Computed values

[PBEsol] MgSn2HgSe4 (Cmmm): volume per atom = 24.0 Å³ per atom
[r²SCAN] tetragonal GaIn4N4As (I-4m2, no. 119): volume per atom = 16.8 Å³ per atom
[HSE06] cubic NiUBa2O6 (Fm-3m, no. 225): volume per atom = 14.5 Å³ per atom
[MACE-MPA-0 (machine-learned potential)] monoclinic Cd2FeSeTe2 (C2/m, no. 12) (remark: doubtful: the cells may differ in a second way, such as a distortion that only some of them made, so their differences needn't come from the stated change): volume per atom = 25.4 Å³ per atom
[PBEsol] orthorhombic Ni3PdRu2GeSi2 (Ama2, no. 40): volume per atom = 12.3 Å³ per atom
[PBEsol] cubic Zn3MgTe4 (P-43m, no. 215): volume per atom = 29.3 Å³ per atom
[SevenNet-l3i5 (machine-learned potential)] orthorhombic ZnCo2Hf2 (Immm, no. 71): volume per atom = 15.6 Å³ per atom
[r²SCAN] NaZrPO5 (C2/c): volume per atom = 12.8 Å³ per atom
[r²SCAN] tetragonal CdPb6S7 (I4/mmm, no. 139): volume per atom = 26.0 Å³ per atom
[PBEsol] orthorhombic Ni5Ge (Cmme, no. 67), non-spin-polarized: volume per atom = 10.7 Å³ per atom
[rev-vdW-DF2] monoclinic TiHfTe4 (C2/m, no. 12): volume per atom = 28.2 Å³ per atom
[LDA] WMo2Se2Te4 (P3m1): volume per atom = 23.1 Å³ per atom
[MACE-MPA-0 (machine-learned potential)] hexagonal Al2CdC (P6_3/mmc, no. 194): volume per atom = 14.7 Å³ per atom
[HSE06] A15 Ta3Au (Pm-3n): volume per atom = 17.6 Å³ per atom; vs experiment: volume = 17.78 Å³/atom (diffraction)
[PBEsol] La3B2C2N2 (C2/m): volume per atom = 15.3 Å³ per atom
[SCAN] ZrIr (P4/mmm): volume per atom = 17.3 Å³ per atom; vs experiment: ZrIr (Pm-3m): volume = 18.26 Å³/atom (diffraction)
[PBEsol] tetragonal AuPd6Fe (P4/mmm, no. 123): volume per atom = 14.6 Å³ per atom
[r²SCAN] cubic Pt4PdU (F-43m, no. 216): volume per atom = 17.2 Å³ per atom
[PBEsol] rhombohedral Cd2STe (R3m, no. 160), R3m atomic arrangement with 12% mixed pairs: volume per atom = 29.3 Å³ per atom
[vdW-DF] orthorhombic ZnCd2S2Se (Imm2, no. 44): volume per atom = 26.7 Å³ per atom
[PBEsol] rhombohedral InCu2RhSc4 (R-3m, no. 166), at a pressure of 8 GPa: volume per atom = 16.6 Å³ per atom
[PBEsol] orthorhombic LuCa3NP2 (Immm, no. 71): volume per atom = 21.1 Å³ per atom
[PBEsol+D3(BJ)-ATM] tetragonal Au4Mo (I4/mmm, no. 139): volume per atom = 16.2 Å³ per atom
[SevenNet-0 (machine-learned potential)] orthorhombic Al2Au2InP5 (C222_1, no. 20): volume per atom = 22.2 Å³ per atom